Within PET-OMat-S (machine-learned potential), IrNi₃Ge₂Si₂ (space group No. 6) (+3% biaxial strain in the (001) plane, other dimensions held) is found to have a strain energy of 25.29 meV/atom and a mean in-plane stress (negative in compression) of 9.236 GPa.

Within DFT-PBEsol, FeCoSi₄ (iron cobalt silicide) (space group No. 166) (+2.4% biaxial strain in the (0001) plane) is found to have a unit-cell parameter a of 3.870 Å, a c-axis length of 18.08 Å, a mass density of 4.824 g/cm3, a mean nearest-neighbour (NN) spacing of 2.315 Å, a minimum first-shell coordination distance d_min of Si of 2.312 Å and a maximum distance from Si to its first-shell neighbors of 2.342 Å.

TiHfO4 (space group Cmmm) (+1.6% biaxial strain in the (001) plane, other dimensions held) was studied in hybrid DFT (HSE06), where its computed band gap equals 3.63 eV. In the lab, TiHfO4 (orthorhombic, Pbcn) shows an optical gap of 3.42 eV (film, annealed, indirect allowed transition, XPS Hf:Ti 0.38:0.62, optical absorption).

Within DFT-PBE, WGeSi (space group No. 63) (-1% biaxial strain in the (010) plane) is found to have a strain energy of 4.556 meV/atom and a mean in-plane stress (negative in compression) of -4.611 GPa.

Se (space group P3121) (-1.6% biaxial strain in the (0001) plane) was studied in DFT (LDA), where its computed minimum vertical band gap equals 0.257 eV. Experiment gives unstrained Se (P3221) a smallest direct gap of 1.95 eV (at an unstated temperature).

Tl₂LiInCl₆ (thallium lithium indium chloride) (space group No. 164) (+2% uniaxial strain along [0001]) was studied in DFT-PBE, where its avg. transverse strain εT equals -0.022 %.

Within DFT (r2SCAN), HfNbC2 (space group Fmmm) (remark: doubtful: it includes the strain energy of another functional's geometry) is found to have a heat of formation of -0.93 eV per atom.

Within DFT-PBE, Hf₂CoPt₃Si₄ (hafnium cobalt platinum silicide) (space group No. 21) is found to have a DOS within ~0.2 eV of EF of 0.515 states/eV per atom, a DOS spin polarization near EF of 13.42 % and a maximum site-projected spin moment of 0.715 Bohr magnetons.

A sheet of CrCl3 was studied in DFT-PBEsol, where its electron affinity (EA) equals 4.75 eV.

YSc₃Al₂N₆ (yttrium scandium aluminum nitride) (space group No. 8) (-1% uniaxial strain along [001]) was studied in DFT-PBE, where its computed band gap equals 0.57 eV.

Within DFT-PBEsol, AlScO₃ (aluminum scandium oxide) (space group No. 221) is found to have a heat of formation of -2.94 eV per atom.

BiIn3O6 (space group R3) (+2% biaxial strain in the (11-20) plane, other dimensions held) was studied in MACE-MPA-0 (machine-learned potential), where its strain energy equals 9.479 meV/atom and its mean in-plane stress (negative in compression) equals 5.158 GPa.

Within GW (G0W0@PBE), lanthanum oxide (La₂O₃) (space group No. 191) (started as P321) is found to have a computed minimum vertical band gap of 3.143 eV. In the lab, La2O3 (C-form, Ia-3) shows an optical gap of 5.6 eV (film, onset of strong absorption, UV absorption edge).

Within MACE-MPA-0 (machine-learned potential), ZrSn2SiO8 (space group Cmm2) is found to have a heat of formation of -2.38 eV per atom.

K₂SbNbO₆ (space group No. 6) (+4.5% shear strain between [100] and [010]) was studied in DFT (r2SCAN), where its average electron effective mass equals 0.27 m_e.

HfSnO₄ (hafnium tin oxide) (space group No. 65) (+0.8% biaxial strain in the (100) plane) was studied in AM05, where its average electron effective mass equals 0.31 m_e.

yttrium chloride (YCl₃) (space group No. 176) was studied in vdW-DF-C09, where its computed minimum vertical band gap equals 3.852 eV.

In₅AlP₆ (indium aluminum phosphide) (space group No. 115) (+1.2% uniaxial strain along [001]) was studied in MACE-MPA-0 (machine-learned potential), where its V/N equals 25.7 Å³ per atom.

Within PET-MAD-S 1.6 (machine-learned potential), MgBeSe₂ (magnesium beryllium selenide) (space group No. 186) is found to have a G_VRH of 27.04 GPa, an E_Hill of 69.53 GPa, a C11 of 89.06 GPa, a C12 of 33.01 GPa, a C13 of 29.79 GPa and a C33 of 128.9 GPa.

Within DFT-PBE, a sheet of TaWSe4 is found to have a unit-cell parameter a of 3.405 Å, a b lattice parameter of 5.903 Å, a mean nearest-neighbour (NN) spacing of 2.568 Å, a z_max − z_min of the atomic positions of 3.393 Å, a minimum first-shell coordination distance d_min of Ta of 2.588 Å and a maximum distance from Ta to its first-shell neighbors of 2.613 Å.

Mg2SSe (space group P4/mmm) (+1.5% uniaxial strain along [110]) was studied in WC, where its average electron effective mass equals 0.31 m_e.

Within DFT-PBE, GeSi₃ (space group No. 6) (-4.5% biaxial strain in the (001) plane) (remark: doubtful) is found to have a strain energy of 57.47 meV/atom.

Within r2SCANh, AlTaO4 (space group P-4m2) (at 4 GPa) is found to have a computed minimum vertical band gap of 4.292 eV.

B2 RuAl (space group Pm-3m) (-0.8% uniaxial strain along [001]) was studied in r2SCAN+rVV10, where its DOS within ~0.2 eV of EF equals 0.749 states/eV per atom, its average Fermi velocity equals 5.857 10⁵ m/s, its strain energy equals 0.710 meV/atom and its uniaxial tensile stress (negative in compression) equals -2.092 GPa.